Simulation summary

C14 Laves phase YbMg2; DFT (r2SCAN); E_f -0.13 eV atom⁻¹; vs observed: formation enthalpy -41 kJ/mol, or -0.14 eV per atom (by high-temperature drop calorimetry)
Cs5S2Cl (space group No. 14); r²SCAN+rVV10; E_f -1.51 eV atom⁻¹
Sc2FeH2 (space group I4/mmm), no spin; DFT (r2SCAN); E_f -0.25 eV atom⁻¹
Mn5NiGa3 (space group No. 12); DFT (PBE); E_f -0.09 eV atom⁻¹
FeWCl6 (space group No. 146); r²SCAN+U+rVV10; E_f -1.03 eV atom⁻¹
YB3 (space group Pbam); DFT (PBE); E_f -0.45 eV atom⁻¹
Cs4Pb5 (space group No. 79); DFT (r2SCAN); E_f -0.34 eV atom⁻¹
CaMnO4 (space group No. 141); DFT (r2SCAN); E_f -2.15 eV atom⁻¹
Ca2MgCd3 (space group No. 194); DFT (r2SCAN); E_f -0.34 eV atom⁻¹
HfMoIr6 (space group No. 225); DFT (r2SCAN); E_f -0.60 eV atom⁻¹
YbCuBi (space group P63/mmc); DFT (r2SCAN); E_f -0.54 eV atom⁻¹
double perovskite Cs2BiInCl6; r²SCAN+rVV10; E_f -1.67 eV atom⁻¹
YScSi3 (space group No. 59); DFT (r2SCAN); E_f -0.65 eV atom⁻¹
TlSbO3 (space group P-31m); r²SCAN+rVV10; E_f -1.40 eV atom⁻¹
NaAl2F7 (space group No. 63); DFT (r2SCAN); E_f -3.71 eV atom⁻¹
K2CuSb (space group No. 63); HSEsol; E_f -0.39 eV atom⁻¹
NaLiV2O4 (space group No. 8); r²SCAN+U; E_f -2.37 eV atom⁻¹
MoTe2 (space group P63/mmc); r²SCAN+rVV10; E_f -0.29 eV atom⁻¹; vs observed: MoTe2 (P21/m): formation enthalpy -84 kJ/mol (powder, 298.15 K, quoted from O'Hare and Hope)
KMo2O6 (space group P4/mmm); r²SCAN+U; E_f -2.00 eV atom⁻¹
VReCl6 (space group No. 162); r²SCAN+U+rVV10; E_f -1.14 eV atom⁻¹
Ta2NiOsSe (space group No. 129); r²SCAN+rVV10; E_f -0.39 eV atom⁻¹
BaLaTl2 (space group Fm-3m); r²SCAN+rVV10; E_f -0.47 eV atom⁻¹
LaCoO3 (space group No. 167); DFT (PBEsol); E_f -2.32 eV atom⁻¹; vs observed: formation enthalpy -1232 kJ/mol (powder, 298.15 K, acid solution calorimetry)
CuGaBr4 (space group No. 112); DFT (r2SCAN); E_f -0.78 eV atom⁻¹